DFT (PBEsol) gives Sr6ZnIn (C2/m) (remark: doubtful: the average over energy may be far from the value at the Fermi level itself, and can even change the other way) a N(E) within ~0.4 eV of EF of 0.957 states/eV per atom.
DFT (PBEsol) predicts that the (010) triclinic Sn2VBaF8 surface (P-1, #2) (film 5.5 angstroms in thickness) has a calculated bandgap of 0.36 eV.
rVV10 predicts that orthorhombic Mo2SSe3 (Pmn21, #31) has a V/N of 20.6 Å^3/atom.
r2SCAN meta-GGA predicts that a neutral Mg-on-In antisite (site 1 of 2) in MgRh4In3 (I4/mmm) (32-atom cell) has a N(E) within ~0.4 eV of EF of 0.254 states/eV per atom.
optB86b-vdW predicts that a Bi_{Nb} center (7-fold site) in tetragonal Nb5Se4 (I4/m, #87) (sublattice concentration 1/15) has a N(E) within ~0.4 eV of EF of 0.572 states/eV per atom.
optB88-vdW gives the (110) tetragonal Pd2ZrHf3 surface (P4mm, #99) (film 6.9 angstroms in thickness) a N(E) within ~0.2 eV of EF of 1.294 states/eV per atom.
HSE06 hybrid DFT gives rhombohedral SrBaTe2 (R-3m, #166) a calculated largest energy gap near the Fermi level of 2.365 eV and a calculated energy of the lowest unoccupied state relative to the highest occupied state of 2.365 eV.
optB88-vdW predicts that triclinic PtTeSe3S (P1, #1) (remark: doubtful: it includes the strain energy of another functional's geometry) has a ΔHf of -0.13 eV atom⁻¹.
MACE-MPA-0 (machine-learned potential) predicts that BaRu2O8 (C2/m) has a G_VRH of 7.21 GPa, a Hill-averaged Young's modulus of 19.72 GPa, a Hill-averaged Poisson ratio of 0.367, a polycrystalline longitudinal sound velocity of 2.986 km/s, a polycrystalline shear wave velocity of 1.367 km/s and a Debye temperature derived from elastic moduli of 174.1 K.
MS2 gives Sc3Rh2PdGa3 (P31m) a N(E) within ~0.4 eV of EF of 0.666 states/eV per atom.
PET-OMat-S (machine-learned potential) gives tetragonal Al4ScY3 (P4/mmm, #123) an elastic stiffness constant C44 of 70.55 GPa and a Hill-averaged Poisson ratio of 0.275.
BLYP gives a Co_{Au} center in tetragonal TlAuS2 (P4/mbm, #127) (sublattice concentration 1/8) a total magnetic moment per cell of 1.926 μ_B and a maximum site-projected spin moment of 1.422 μ_B.
HSE06 hybrid DFT predicts that a Tl_{Zn} center in monoclinic ZnN6 (C2, #5) (sublattice concentration 1/4) (remark: doubtful: the cell isn't fully relaxed) has a ΔE_sub of 2.57 eV.
rVV10 predicts that a Ga_{Sn} center in cubic SnZrBa2O6 (Fm-3m, #225) (sublattice concentration 1/4) has a calculated largest energy gap near the Fermi level of 4.146 eV and a calculated energy of the lowest unoccupied state relative to the highest occupied state of 0.000 eV. In the lab, undoped BaZr0.5Sn0.5O3 (alloy, Pm-3m) shows a band gap of 4.2 eV (UV-vis diffuse reflectance at room temperature).
r2SCAN meta-GGA predicts that a P_{S} center in orthorhombic Al2BaS2Se2 (Cccm, #66) (sublattice concentration 1/8) has a ΔE_sub of 3.01 eV.
r2SCAN meta-GGA gives monoclinic Mo5V4 (C2/m, #12) a N(E) within ~0.4 eV of EF of 0.675 states/eV per atom.